Ir2Co2P in Ccc2, no. 37 / PBE / average volume per atom: 12.9 Å^3/atom
Al2SeS in P-6m2, -1.2% biaxial strain in the (0001) plane / LDA / average volume per atom: 21.9 Å^3/atom
spinel cadmium chromium sulfide in Fd-3m, no. 227, spins ferromagnetic / vdW-DF-cx / average volume per atom: 18.9 Å^3/atom; vs measured: CdCr2S4 (Fd-3m): volume = 19.05 Å³/atom (diffraction)
AlB2-type YB2 in P6/mmm, +0.8% biaxial strain in the (0001) plane / PBE / average volume per atom: 12.2 Å^3/atom; vs measured: unstrained YB2 (P6/mmm): volume = 12.12 Å³/atom (diffraction)